At the PBE+rVV10L level, ZrTiO₄ (Pmc2₁, orthorhombic) shows a calculated band gap of 2.81 eV. Experiment gives ZrTiO4 (alloy, Pbcn) a band gap of 3.65 eV (diffuse reflectance at room temperature). According to PBE+D3(BJ), VAsCl (P3m1, trigonal) ((0001) biaxial strain, ε∥ = +3%, ε⊥ = 0) has a density of states within about 0.2 eV of the Fermi energy of 0.701 states/eV per atom, a spin polarisation near the Fermi level of 2.99 %, a largest local magnetic moment (spin contribution) of 0.523 μB, an E_strain of 15.08 meV atom⁻¹ and an average in-plane stress (tensile positive) of 4.509 GPa. At the PBE level, MgMnPt₄ (I4/mcm, tetragonal) shows an a-axis lattice constant of 5.926 Å and a unit cell dimension c of 11.06 Å. At the PBEsol level, FeTeO₄ (Cmmm, orthorhombic) (remark: not the ground state) shows a net magnetization of 0.70 μB/atom. According to PW91, Ge7C (Amm2) has a density of states within about 0.2 eV of the Fermi energy of 0.148 states/eV per atom. According to PET-MAD-S 1.6 (machine-learned potential), Pb2HfNbO6 (P4/mmm) (+1.5% biaxial strain in the (001) plane) has an E_strain of 6.647 meV atom⁻¹ and an average in-plane stress (tensile positive) of 5.016 GPa. According to PBEsol, Ag3In (Pm-3m) (on the lattice of Cd3In) (remark: without LO-TO splitting) has a highest phonon wavenumber at q = 0 (without LO–TO splitting) of 74 cm^-1. According to PBEsol, Y₃ScSi₆N₈O₆ (Cm, monoclinic) has a calculated smallest direct gap of 2.964 eV.